At the PBEsol level, PdBe2 (Fd-3m, #227) shows a formation energy from the elements of -0.42 eV per atom.
In the lab, TiN (NaCl type, Fm-3m) shows a formation enthalpy of -336 kJ/mol (298 K). According to r2SCAN, TiN (P6_3/mmc, #194) has a formation energy from the elements of -1.88 eV per atom.
According to rev-vdW-DF2, Bi2In2Te5 (P-3m1, #164) has a formation energy from the elements of -0.25 eV per atom.
According to r2SCAN+rVV10, ordered MoTe1.5Se0.5 (P6_3/mmc, #194) has a formation energy from the elements of -0.41 eV per atom.
In the lab, YOF (R-3m) shows a formation enthalpy of -1235 kJ/mol, or -4.266 eV/atom (powder, 298 K, oxide melt drop solution calorimetry). At the r2SCAN level, YOF (C2/c, #15) shows a formation energy from the elements of -4.18 eV per atom.
According to r2SCANh, HgSn2As2 (Pnnm, #58) has a formation energy from the elements of -0.05 eV per atom.
At the r2SCAN level, LiAl3Si6 (Pmma, #51) shows a formation energy from the elements of 0.02 eV per atom.
According to r2SCAN, ScZr5Be2B10 (Amm2, #38) has a formation energy from the elements of -0.90 eV per atom.
At the r2SCAN+rVV10 level, PbBiSe3 (Cm, #8) (no spin) shows a formation energy from the elements of -0.39 eV per atom.
At the HSE06 level, CrWO4 (C2/m, #12) shows a formation energy from the elements of -2.19 eV per atom.
At the r2SCAN+U level, HfW24O50 (P3, #143) shows a formation energy from the elements of -1.97 eV per atom.
At the r2SCAN+rVV10 level, Pd5CuZnH3 (I4mm) shows a formation energy from the elements of -0.21 eV per atom.
At the r2SCAN+U level, RbCuO2 (Cmcm) shows a formation energy from the elements of -1.12 eV per atom.
According to r2SCAN, DyPaNi2B8 (Imm2) has a formation energy from the elements of -0.64 eV per atom.
According to r2SCAN, Sr3HgHf2Zr2O12 (P1, #1) has a formation energy from the elements of -3.30 eV per atom.
According to r2SCAN+rVV10, Li3Nd2(BO3)3 (P21/c) has a formation energy from the elements of -2.98 eV per atom.